According to PET-OMAD-S (machine-learned potential), rock-salt SrSe has an atomic volume of 29.7 A^3/atom. As measured, SrSe (Fm-3m) has a volume of 30.23 Å³/atom (diffraction).